Computed values

HfO3Zn (Cm) by HSE03 → computed band gap 4.06 eV
ordered In0.75Ga0.25P (P-43m), -2% uniaxial strain along [110] by PBE → computed band gap 0.57 eV; vs measured: In0.75Ga0.25P (P63mc): band gap = 1.6 eV (nanostructure, 10 K, photoluminescence assigned to band-to-band emission)
O6Si2Sn (C222), at 3 GPa by B3LYP → computed band gap 5.43 eV
elpasolite CLLC (Fm-3m) by BLYP → computed band gap 4.15 eV
Ge2PbSi (P-4m2), P-4m2 order by PBE → computed band gap 0.00 eV
Cu2O (Pn-3m) by PBE → computed band gap 0.36 eV; vs measured: band gap = 2.1 eV (cuprite)
ordered In0.5Al0.5P0.5Sb0.5 (P3m1), on the lattice of InAlAsSb by MS2 → computed band gap 0.30 eV
MgBeO2 (P3m1), +1.5% uniaxial strain along [1-100], other dimensions held by HSE06@PBE → computed band gap 6.19 eV
alpha′-NaO5V2 by HSE06 → computed band gap 1.18 eV; vs measured: optical gap = 0.9 eV (single crystal, 300 K, ellipsometry)
S5Se3Ti3V (P3m1) by optB86b-vdW → computed band gap 0.00 eV
Na3PS2Se2 (Fmm2) by HSE03 → computed band gap 2.36 eV
O6Pb2ScTa (Amm2) by HSE06 → computed band gap 3.88 eV
CdMoO6Te (P-421m), +1.2% biaxial strain in the (001) plane by PBE+D3(BJ) → computed band gap 3.08 eV; vs measured: unstrained CdMoO6Te (tetragonal, P-421m): band gap = 3.59 eV
ordered MgGe0.5Si0.5N2 (Pc) by HSEsol → computed band gap 4.87 eV
Al5CuNi3Ru (P4mm) by rSCAN → computed band gap 0.00 eV
AlFPbS2 (P4/mmm), +2.25% shear strain between [001] and [100] by HSE06@PBE → computed band gap 1.00 eV